Simulation summary

formula, space group, case, experiment, theory, remark, result
L10 iron platinum, -, -, "ordered moment 2.8 μB (for Fe, by neutron diffraction, on a bulk sample)", r2SCAN-L, -, DOS near EF (about ±0.2 eV) 0.649 states/eV per atom; Fermi velocity averaged over the Fermi surface 5.019 10⁵ m/s; spin polarisation near the Fermi level -46.34 %; maximum local spin moment 3.044 Bohr magnetons
NiAs-type CrTe, P63/mmc, -, -, HSE06, -, E_f -0.50 eV/atom
PtSBr2, P21/m, -, -, TPSS, doubtful: it includes the strain energy of another functional's geometry, E_f -0.17 eV/atom
tetragonal Zn2In, I4/mmm, -, -, r2SCAN+SOC, doubtful, Fermi velocity averaged over the Fermi surface 15.44 10⁵ m/s
orthorhombic FeMn2Ru6Nb3, Immm, -, -, PBEsol, -, net spin moment 1.05 μ_B/atom
orthorhombic ScCa2C3, Immm, -, -, LDA, -, computed electronic band gap 0.00 eV
trigonal Zn3CdSe3Te, P3m1, fixed MgZn3Se3Te cell, -, HSE06, -, computed electronic band gap 1.48 eV
In3Ge, I4/mmm, on the lattice of In3Sn, -, r2SCAN, -, ρ0λ along c 7.336 10⁻¹⁶ Ω m²